At the r²SCAN level, Ag2In [Cmcm, no. 63] (remark: doubtful: the k-mesh, or the interpolation on it, may be too coarse; without LO-TO splitting) shows a top zone-centre optical mode of 160 cm-1. At the PBEsol level, KSc2NbO6 [C2/m, no. 12] (lattice fixed to that of KY2NbO6) (remark: without LO-TO splitting) shows a top zone-centre optical mode of 757 cm-1. At the BEEF-vdW level, MgCdSSe [P63mc, no. 186] (remark: without LO-TO splitting) shows a top zone-centre optical mode of 328 cm-1. At the PET-OMat-S+D3(BJ) (machine-learned potential) level, skippenite (Bi2Se2Te) [R-3m, no. 166] (biaxially strained by -0.75% in the (0001) plane) (remark: without LO-TO splitting) shows a top zone-centre optical mode of 168 cm-1. When unstrained Bi2Se2Te (rhombohedral tetradymite-type, R-3m) is measured, the highest zone-centre phonon is 159 cm⁻¹ (300 K, polarised micro-Raman). According to PET-OMat-S (machine-learned potential), CaAuLi [Imm2, no. 44] (under 1.5 GPa) (remark: without LO-TO splitting) has a top zone-centre optical mode of 377 cm-1. At the PBEsol level, Cd3HgS4 [P-43m] (remark: without LO-TO splitting) shows a top zone-centre optical mode of 284 cm-1. At the MACE-MPA-0 (machine-learned potential) level, RuRh2 [Immm] (remark: without LO-TO splitting) shows a top zone-centre optical mode of 179 cm-1. According to HSE06, V3Fe [Pm-3n] (remark: without LO-TO splitting) has a top zone-centre optical mode of 372 cm-1. According to r²SCAN, Cu5Ag3 [Amm2, no. 38] (remark: without LO-TO splitting) has a top zone-centre optical mode of 221 cm-1. According to HSE06, BaScAl [P4/nmm, no. 129] (remark: without LO-TO splitting) has a top zone-centre optical mode of 239 cm-1. At the PET-OMat-S (machine-learned potential) level, IrAgCu2Al4 [Cmm2, no. 35] (remark: without LO-TO splitting) shows a top zone-centre optical mode of 388 cm-1. At the PBEsol level, CsIn5Bi2 [P3m1] (on the lattice of CsNa5Bi2) (remark: without LO-TO splitting) shows a top zone-centre optical mode of 144 cm-1. At the PET-MAD-S 1.6 (machine-learned potential) level, ZrAuCu4 [F-43m, no. 216] (biaxially strained by -0.8% in the (111) plane) (remark: without LO-TO splitting) shows a top zone-centre optical mode of 345 cm-1. At the PBEsol level, Mg4Si3GeN8 [P1, no. 1] (remark: without LO-TO splitting) shows a top zone-centre optical mode of 917 cm-1. According to EAM (force field), WTi2Al [P42/mmc] (remark: without LO-TO splitting) has a top zone-centre optical mode of 411 cm-1. At the r²SCAN level, LiNbO3-type ZnTiO3 (-3% uniaxial deformation along [0001]) (remark: without LO-TO splitting) shows a top zone-centre optical mode of 789 cm-1. According to MACE-MPA-0 (machine-learned potential), LaYTl2S4 [P2/m, no. 10] (remark: without LO-TO splitting) has a top zone-centre optical mode of 252 cm-1. At the HSE06 level, Te [P3121, no. 152] (+3% [0001]/[1-100] shear strain) (remark: without LO-TO splitting) shows a top zone-centre optical mode of 158 cm-1. Experiment gives unstrained Te (P3221) a highest zone-centre phonon of 141 cm⁻¹ (Raman at room temperature). According to rVV10, CH2ClF [P21] (at 1 GPa) (remark: without LO-TO splitting) has a top zone-centre optical mode of 3137 cm-1. At the LDA level, hexagonal MgB2 (remark: without LO-TO splitting) shows a top zone-centre optical mode of 708 cm-1. At the PBEsol level, AgNO3 [R-3c] (+4.5% shear strain between [0001] and [11-20]) (remark: without LO-TO splitting) shows a top zone-centre optical mode of 1302 cm-1. According to HSE06, Ir5Ni [P4/mmm, no. 123] (biaxially strained by +2% in the (110) plane) (remark: without LO-TO splitting) has a top zone-centre optical mode of 246 cm-1. At the PET-OMAD-S+D3(BJ) (machine-learned potential) level, NaCa2SbO [P4/mmm, no. 123] (remark: without LO-TO splitting) shows a top zone-centre optical mode of 400 cm-1. According to PBEsol, Ca4MgTe5 [Immm, no. 71] (biaxially strained by +1% in the (001) plane) (remark: without LO-TO splitting) has a top zone-centre optical mode of 213 cm-1. At the PBEsol level, La3CoSn [Pm-3m, no. 221] (biaxially strained by +0.8% in the (111) plane) (remark: without LO-TO splitting) shows a top zone-centre optical mode of 131 cm-1. At the PBEsol level, LuTi2Ga4 [I4/mmm, no. 139] (+1.2% uniaxial deformation along [001]) (remark: without LO-TO splitting) shows a top zone-centre optical mode of 299 cm-1. At the r²SCAN+D3(BJ) level, Zr3S5Te [P3m1, no. 156] (remark: without LO-TO splitting) shows a top zone-centre optical mode of 342 cm-1. According to PBEsol, GaBr2I [P63/mmc, no. 194] ((11-20) plane strained biaxially by -1.5%, remaining dimensions unchanged) (remark: without LO-TO splitting) has a top zone-centre optical mode of 208 cm-1. According to SOGGA11, Hg3ZnTe4 [Amm2, no. 38] (under 2 GPa) (remark: without LO-TO splitting) has a top zone-centre optical mode of 181 cm-1. At the HSE12s level, Sc6AlN7 [Immm, no. 71] (remark: without LO-TO splitting) shows a top zone-centre optical mode of 752 cm-1. At the r²SCAN level, SiC [I212121, no. 24] (biaxially strained by +1% in the (001) plane) (remark: without LO-TO splitting) shows a top zone-centre optical mode of 832 cm-1. Experimentally, unstrained SiC (3C (zinc blende), F-43m) has a highest zone-centre phonon of 797.5 cm⁻¹ (292 K, FTIR reflectance). At the PBEsol level, In2Ga3P2Sb3 [R3m, no. 160] (remark: without LO-TO splitting) shows a top zone-centre optical mode of 335 cm-1.